[DFT (PBEsol)] SiN₂ (Pa3̄, no. 205), -2.4% uniaxial deformation along [001]: average volume per atom = 7.2 Å^3/atom
[HSE06+D3(BJ)] C₁₀H₆N₂O₄ (P1̄, no. 2), at 3 gigapascals: average volume per atom = 8.7 Å^3/atom [expt.: C10H6N2O4 (P-1) at ambient pressure: volume = 10.78 Å³/atom (diffraction)]
[DFT (PBEsol)] Ag₂CdCl₄ (C2/m, no. 12): average volume per atom = 23.6 Å^3/atom
[DFT (PBEsol)] Ca₅P₈ (C2/m, no. 12): average volume per atom = 21.8 Å^3/atom
[DFT (PBEsol)] ordered NiIrGe₀.₅Si₀.₅ (P4/mmm, no. 123): average volume per atom = 14.0 Å^3/atom
[DFT (PBEsol)] Sn₂Pb₃Si₃ (Amm2, no. 38), +0.75% equibiaxial strain in (001): average volume per atom = 31.1 Å^3/atom
[r²SCAN+rVV10] In₂Sn₃S₃Te₃ (R3m, no. 160): average volume per atom = 27.7 Å^3/atom
[HSE06 hybrid DFT] CsBH2F2 (P-4m2), Pmm2 order with 0% unlike pairs: average volume per atom = 18.5 Å^3/atom
[DFT (PBEsol)] PbSi₄O₉ (P6̄c2, no. 188): average volume per atom = 12.0 Å^3/atom
[r2SCAN meta-GGA] Sc₄RhCu₂In (R3̄m, no. 166), at 16 gigapascals: average volume per atom = 16.2 Å^3/atom
[r2SCAN meta-GGA] Ti₂WGa₂ (P4/mbm, no. 127): average volume per atom = 15.6 Å^3/atom
[DFT (PBEsol)] Hf5Zn2Al (I4/mmm): average volume per atom = 18.5 Å^3/atom
[PET-MAD-S 1.6+D3(BJ) (machine-learned potential)] C₄H₃BrN₂ (P2₁/c, no. 14), at 3 gigapascals: average volume per atom = 10.3 Å^3/atom [expt.: C4H3BrN2 (P21/c) at ambient pressure: volume = 12.61 Å³/atom (193 K, diffraction)]
[optB86b-vdW] PdFe (Pm-3m) (remark: not the ground state): average volume per atom = 13.8 Å^3/atom
[HSE06 hybrid DFT] ordered CuBS₁.₅Se₀.₅ (P1, no. 1), C2 chemical order, 50% hetero-pairs: average volume per atom = 14.8 Å^3/atom
[r2SCAN meta-GGA] NbIr₂Co (Ama2, no. 40): average volume per atom = 14.0 Å^3/atom